| formula | symmetry | case | method | result | measured |
|---|---|---|---|---|---|
| tetragonal ordered Ba₀.₅Sr₀.₅CdSi₀.₇₅Ge₀.₂₅ | I4mm | with the lattice vectors of Ba₂Sr₂Mg₄Si₃Ge | PBEsol | density of states within about 0.4 eV of the Fermi energy 0.253 states/eV per atom | - |
| cubic HfRuCoZn | F4̄3m | with the lattice vectors of HfRuCoAl | PBEsol | calculated bandgap 0.0 eV | - |
| trigonal Be₃Hg₂ZnTe₆ | P3m1 | - | HSE06 | average volume per atom 28 Å³ per atom | - |
| triclinic CF₅NS₂ | P1̄ | at 1 GPa | rVV10 | average volume per atom 14 Å³ per atom | CF5NS2 (P-1) at ambient pressure: volume = 15.72 Å³/atom (diffraction) |
| monoclinic K₂Na₂GeO₄ | C2/m | - | SevenNet-l3i5+D3(BJ) (machine-learned potential) | lowest optical-branch frequency at the BZ center (negative for an imaginary mode) -137.1 cm^-1 | - |
| monoclinic Ba₂V₂O₇ | C2/m | - | r²SCAN+D3(BJ) | hole eff. mass (directional harmonic avg.) 2.784 m_0; Γ-point frequency of the computational cell's topmost phonon branch 913.4 cm^-1 | - |
| monoclinic ordered Mg₀.₂Zn₀.₈O | C2/m | - | PBEsol | heat of formation -1.6 eV per atom | - |
| tetragonal BaAuZnGe₂ | I4mm | - | r²SCAN | 300 K lattice-scattering resistivity in the basal plane 29.54 micro-ohm cm; phonon-limited resistivity along the c axis at 300 K 30.06 micro-ohm cm; electron-phonon coupling strength λ 0.501; electron MFP at 300 K 8.135 nm | - |